Computed values

ZrNbMoN3 [P2_1/m], +2% uniaxial strain parallel to [001] | MACE-MPA-0 (machine-learned potential) (remark: doubtful: it relaxed to a cell whose proportions differ from the given one's by over 8%) | energy relative to the unstrained cell: 4.214 meV/atom | uniaxial stress, positive in tension: 6.071 GPa
MnCoPd3Ni3 [P-4m2], (001) biaxial strain, ε = +1% | DFT (PBE) | magnetic moment: 1.06 μB/atom
FeSi-type RuGe, +1.5% biaxial strain parallel to (001), zero out-of-plane strain | DFT (PBEsol) (remark: doubtful: the gap is so narrow that the bands may be crossed or inverted) | calculated smallest direct gap: 0.226 eV [expt.: unstrained RuGe (B20 cubic, P213): band gap = 0.15 eV (ceramic, electrical resistivity)]
Al2GaP2As [P3m1], (10-10) biaxial strain, ε = -3% | DFT (PBE) | calculated band gap: 0.88 eV
CsLiSe2 [P63/mmc] | PBE+D4 (remark: doubtful: it includes the strain energy of another functional's geometry) | formation energy: -0.58 eV/atom
Ni (nickel) [Fm-3m] | DFT (r2SCAN) | density of states within about 0.2 eV of the Fermi level: 1.421 states/eV per atom | mean Fermi velocity: 3.228 10⁵ m/s | spin polarisation near the Fermi level: -80.13 % | largest spin moment on one atom: 0.789 μB [expt.: ordered moment = 0.62 μB (for Ni, neutron scattering)]
ScNbO4 (scandium niobate) [P-4m2] | AM05 (remark: doubtful) | electron effective mass: 0.60 m_e
Li3CaMnAs3 [R-3] | DFT (PBEsol) | magnetic moment: 0.00 μB/atom
WMoS3O [Amm2] | DFT (r2SCAN) | volume: 16.3 Å³/atom
ZrBr3 (zirconium tribromide) [P6_3/mcm] | PBE+D3(BJ) (remark: doubtful) | density of states within about 0.2 eV of the Fermi level: 0.399 states/eV per atom
Co3Al5 [Pm], (001) biaxial strain, ε = -1% | DFT (PBEsol) | density of states within about 0.2 eV of the Fermi level: 0.616 states/eV per atom | energy relative to the unstrained cell: 2.518 meV/atom | mean in-plane stress, positive in tension: -3.271 GPa
Co5Ni2SiGe3 [P-6m2], at 6 GPa | DFT (PBEsol) | density of states within about 0.4 eV of the Fermi level: 0.856 states/eV per atom | spin polarisation near the Fermi level: -23.02 % | largest spin moment on one atom: 0.784 μB
La4InSnSi4 [P4/m] | PET-OMAD-S (machine-learned potential) | volume: 24.2 Å³/atom
rock-salt tin(II) telluride [Fm-3m] | rev-vdW-DF2 | volume: 33.8 Å³/atom [expt.: volume = 31.45 Å³/atom (diffraction)]
WMoS3Se [P3m1], -3% uniaxial strain parallel to [0001] | PBE+D3(BJ) | calculated smallest direct gap: 1.112 eV
TiSO5 [Pnma], applied [100]–[001] shear of +1.5% | DFT (LDA) (remark: doubtful) | electron effective mass: 1.03 m_e